Calculations on BaSrZr2O6 (space group P4/mmm) with PBE0 yield a calculated smallest direct gap of 5.865 eV.
Calculations on Al3LuO6 (space group R3) (ε_[1-100] = -0.8%, uniaxial) with HSEsol yield a calculated smallest direct gap of 6.699 eV.
With DFT (PBE), we obtain for CsAuSe (space group Cmcm) (+2.4% uniaxial strain along [100]) a lattice constant a of 7.533 Å, a lattice constant b of 8.754 Å, a lattice constant c of 7.336 Å, a density of 5.613 g/cm³, a mean distance to the nearest neighbour of 2.857 Å and a shortest distance from Se to its first shell of neighbours of 2.452 Å. As measured, CsAuSe (Cmcm) has a = 7.165, b = 8.625, c = 6.862 Å (diffraction, on the paper's own axes).
Calculations on ZnMgNI (space group R3m) (P = 4 GPa) with DFT (PBE) yield a volume of 17 Å³ per atom.
With LAK, we obtain for AlZr3Hf2 (space group R32) a density of states within about 0.2 eV of the Fermi level of 0.677 states/eV per atom.
Calculations on rhombohedral AlLaO3 (space group R-3c) (ε_[11-20] = +1.5%, uniaxial) with DFT (PBEsol) (remark: without LO-TO splitting) yield a top optical phonon of 742 cm⁻¹.
With DFT (PBEsol), we obtain for WMoO5 (space group Amm2) a density of states within about 0.2 eV of the Fermi level of 0.299 states/eV per atom.
Calculations on MgHg2SeTe2 (space group I-4m2) with DFT (PBE) yield an energy of formation of -0.4 eV per atom.
With DFT (PBEsol), we obtain for Al2CS (space group P3m1) (-1.6% biaxial strain parallel to (11-20)) an energy relative to the unstrained cell of 5.640 meV/atom and a mean in-plane stress, positive in tension of -3.471 GPa.
Calculations on NbV4Si3 (space group I4/mcm) with DFT (r2SCAN) yield a lattice constant a of 9.497 Å, a lattice constant c of 4.820 Å, a density of 5.819 g/cm³, a mean distance to the nearest neighbour of 2.453 Å, a shortest distance from V to its first shell of neighbours of 2.467 Å and a longest distance from V to its first shell of neighbours of 3.147 Å.
Calculations on 2H-Si0.5Ge0.5 with PET-OMAD-S (machine-learned potential) yield a volume of 21 Å³ per atom.
Calculations on ordered CdSe0.25S0.75 (space group P-43m) with SCAN yield a volume of 26 Å³ per atom.
Calculations on Ir6TaBaSi4 (space group P6/mmm) with DFT (LDA) (remark: doubtful) yield a density of states within about 0.4 eV of the Fermi level of 0.558 states/eV per atom.
With DFT (PBE), we obtain for cubic InN a volume of 16 Å³ per atom. Measurements on InN (P63mc) find a volume of 15.39 Å³/atom (diffraction).
With DFT (PBE), we obtain for LiInO (space group P4/mmm) a volume of 14 Å³ per atom.
With DFT (PBE), we obtain for cubic HgTe (space group F-43m) (P = 2 GPa) a calculated band gap of 0.0 eV. Measurements on HgTe (zincblende, F-43m) at ambient pressure find a band gap of 0.0 eV (298 K, zero-gap, direct).